{"formula": "spinel Ni2GeO4", "xc": "DFT-r2SCAN", "calculated bandgap energy [eV]": 2.2}
{"formula": "1T-Sc2CCl2", "xc": "HSE06+D3(BJ)", "calculated bandgap energy [eV]": 1.7}
{"formula": "Ga2AlPAs2", "sg": "P3m1", "xc": "DFT-HSE06", "calculated bandgap energy [eV]": 1.9}
{"formula": "Zn6SnSSe6", "sg": "R3m", "xc": "HISS", "calculated bandgap energy [eV]": 2.0}
{"formula": "cubic Ba2SrIrS6", "sg": "Fm-3m, #225", "xc": "DFT (LDA)", "remark": "doubtful: a missing or small moment may come from starting with too little spin, or none", "calculated bandgap energy [eV]": 0.0}
{"formula": "tetragonal HfMn2As2", "sg": "I4/mmm, #139", "case": "on the lattice of HfMn2P2", "xc": "DFT-HSE06", "calculated bandgap energy [eV]": 0.0}
{"formula": "triclinic ordered Ga0.75Al0.25P0.5Sb0.25As0.25", "sg": "P1, #1", "xc": "ωB97X", "calculated bandgap energy [eV]": 5.2}
{"formula": "RhPd3", "sg": "C2/m", "xc": "DFT-HSE06", "calculated bandgap energy [eV]": 0.0}
{"formula": "Zr2BiAs", "sg": "R-3m", "xc": "WC", "calculated bandgap energy [eV]": 0.0}
{"formula": "InBPSb", "sg": "P3m1", "case": "-3.6% uniaxial strain along [1-100], other dimensions held", "xc": "DFT-HSE06", "calculated bandgap energy [eV]": 0.4}
{"formula": "monoclinic Ca3MgGe4O12", "sg": "Pm, #6", "xc": "PBEsol+D3", "calculated bandgap energy [eV]": 2.4}
{"formula": "hollandite TiO2", "sg": "I4/m", "xc": "HLE16", "calculated bandgap energy [eV]": 2.4, "experimental value": "TiO2 (TiO2(B)): band gap 3.0 eV (n-type)"}
{"formula": "trigonal CoAg3Au3In5", "sg": "P3m1, #156", "xc": "DFT-r2SCAN", "calculated bandgap energy [eV]": 0.0}
{"formula": "NpOSe", "sg": "P4/nmm", "xc": "DFT-r2SCAN", "remark": "doubtful: the run may have ended in a false, metastable or unconverged electronic or spin state", "calculated bandgap energy [eV]": 0.0}
{"formula": "monoclinic BaHgIn", "sg": "C2/m, #12", "xc": "DFT-PBEsol", "calculated bandgap energy [eV]": 0.0}
{"formula": "ReO3-type WO3", "case": "at 5 GPa", "xc": "DFT-HSE06", "calculated bandgap energy [eV]": 1.7, "experimental value": "WO3 (phase not stated) at ambient pressure: band gap 2.8 eV (indirect, approximate)"}
{"formula": "tetragonal CaAuGa6", "sg": "P4/mmm, #123", "case": "at 15 GPa", "xc": "vdW-DF3-opt2", "calculated bandgap energy [eV]": 0.0}
{"formula": "rhombohedral Ge5Si2", "sg": "R3m, #160", "case": "at 3 GPa", "xc": "AM05", "calculated bandgap energy [eV]": 0.5}
{"formula": "beta-TeO2", "sg": "Pbca", "case": "-4.5% biaxial strain in the (001) plane, other dimensions held", "xc": "AK13", "calculated bandgap energy [eV]": 2.8, "experimental value": "unstrained TeO2 (Pbca): optical gap 3.7 eV (optical absorption)"}
{"formula": "trigonal SrCa2CuSi2O8", "sg": "P-3m1, #164", "xc": "MVS", "calculated bandgap energy [eV]": 0.0}
{"formula": "trigonal CaIrAlO6", "sg": "P-31c, #163", "case": "on the lattice of BaIrAlO6", "xc": "PBEsol0", "remark": "doubtful", "calculated bandgap energy [eV]": 0.7}
{"formula": "tetragonal LaBi", "sg": "P4/mmm, #123", "xc": "N12", "calculated bandgap energy [eV]": 0.0, "experimental value": "LaBi (NaCl type, Fm-3m): band gap 0 eV (a metal, no gap)"}
{"formula": "tetragonal CO2", "sg": "P4_2/mnm, #136", "xc": "HSE12", "calculated bandgap energy [eV]": 8.8}
{"formula": "orthorhombic TiCrSb", "sg": "Pnma, #62", "case": "on the lattice of ZrCrSb", "xc": "PBEsol+DMFT", "calculated bandgap energy [eV]": 0.0}
{"formula": "double perovskite Sr2AlTaO6", "sg": "Fm-3m, #225", "case": "+1% biaxial strain in the (110) plane", "xc": "vdW-DF3-opt2", "calculated bandgap energy [eV]": 3.6}
{"formula": "rhombohedral Ga4Al2N3AsP2", "sg": "R3, #146", "case": "+2.4% biaxial strain in the (0001) plane, other dimensions held", "xc": "rMS-RPBEl", "calculated bandgap energy [eV]": 0.0}
{"formula": "rhombohedral Ba8InN4", "sg": "R-3m, #166", "xc": "SCAN", "calculated bandgap energy [eV]": 0.0}
{"formula": "monoclinic WHfTe4", "sg": "Cm, #8", "xc": "HSE03", "calculated bandgap energy [eV]": 0.0}
{"formula": "triclinic Co2NiIr2Al5", "sg": "P1, #1", "case": "Cm order", "xc": "r2SCAN+rVV10", "calculated bandgap energy [eV]": 0.0}
{"formula": "monoclinic HgScAlSe2Te2", "sg": "C2, #5", "case": "on the lattice of HgAlGaSe2Te2", "xc": "GW (G0W0@r2SCAN)", "calculated bandgap energy [eV]": 1.9}
{"formula": "SrCaPb2Te4", "sg": "Cmmm", "xc": "DFT-HSE06", "calculated bandgap energy [eV]": 1.5}
{"formula": "tetragonal PbWO4", "sg": "I4_1/a, #88", "case": "on the lattice of CaWO4", "xc": "DFT-HSE06", "calculated bandgap energy [eV]": 3.6, "experimental value": "unstrained PbWO4 (scheelite, I41/a): band gap 3.9 eV"}